crystal	space group	system	theory	remark	result	measured
bare C54-phase TiSi2(001)	-	reaction BuPO3H2 → O2P(OH)Bu* + H* (by O-H scission; BuPO3H2 = butylphosphonic acid), 1.57 nm² cell	optB88-vdW//r²SCAN+rVV10	r2SCAN+rVV10 missed its lab check on barriers; the slab has a lower form	activation barrier (from the adsorbed state) 0.53 eV; transition-state energy (relative to the separated reactants) -1.90 eV	-
Lu3Pt4	R-3	r2SCAN structure	r²SCAN + spin-orbit coupling + Boltzmann transport with a constant mean free path	not checked against measurements	transverse orbital magnetoresistance Δρ/ρ (averaged over three axes, with field times mean free path at 100 T nm) 2.4 %; transverse orbital magnetoresistance Δρ/ρ (averaged over three axes, with field times mean free path at 1000 T nm) 58 %; longitudinal orbital magnetoresistance Δρ/ρ (averaged over three axes, with field times mean free path at 100 T nm) 1.2 %; longitudinal orbital magnetoresistance Δρ/ρ (averaged over three axes, with field times mean free path at 1000 T nm) 23 %	-
quartz (SiO2)	P3_221	Si-site Ir, net spin 0 μB at charge +1 and 1 μB at charge 0, in a metastable form at charge 0	HISS	such values missed their lab check	vertical emission energy if radiative (electron capture at charge +1) 4.40 eV; vertical photoionization energy (electron release from charge 0) 7.40 eV; vertical emission energy if radiative (hole capture at charge 0) 1.58 eV; vertical photoionization energy (hole release from charge +1) 4.58 eV	-
Hf3Ir5B2	P4/mbm	-	DFT-r2SCAN	-	lattice constant a 9.235 Å; lattice constant c 3.377 Å	a = 9.261, c = 3.323 Å (diffraction)